First-principles data

| Compound | Space group | Case | Method | Result | observed |
|---|---|---|---|---|---|
| ordered ZnS$_{0.5}$Te$_{0.5}$ | P3m1 | - | HSE06 | theoretical smallest valence-to-conduction band gap at the same k-point 1.232 eV | - |
| Ta$_3$MoN$_4$ | P$\bar{6}$m2 | - | LDA | theoretical bandgap energy 0.0 eV | - |
| PtNiO$_4$ | C2/m | - | r²SCAN+D3(BJ) | theoretical smallest valence-to-conduction band gap at the same k-point 0.567 eV | - |
| ordered SnS$_{1.5}$Se$_{0.5}$ | P$\bar{1}$ | +1.6% isotropic strain within the (100) plane | PBE0 | theoretical bandgap energy 2.2 eV | - |
| Cu$_2$HgBrCl$_2$I | P1 | -0.8% isotropic strain within the (001) plane | HSE06 | theoretical smallest valence-to-conduction band gap at the same k-point 1.783 eV; strain energy 0.258 meV/atom; mean in-plane stress σ$_∥$ (positive = tensile) -0.179 GPa | - |
| KHfTe$_2$ | R3m | - | HSE06 | average volume per atom 31 Å³ per atom | - |
| CsGaS$_2$-mC16 | C2/c | - | r2SCAN | theoretical density 3.507 g/cc; average nearest-neighbor distance ⟨d$_{NN}$⟩ 2.639 Å; a 7.501 Å; lattice constant b 12.34 Å; c 5.924 Å; interaxial angle β in the conventional cell 112.9 deg | a = 7.388, b = 12.128, c = 5.899 Å (monoclinic KFeS2 type, chains, single crystal, 293 K, single-crystal XRD, on the paper's own axes) |
| LiC$_2$S$_2$ | C2/m | - | HSE06 | theoretical smallest valence-to-conduction band gap at the same k-point 2.067 eV | - |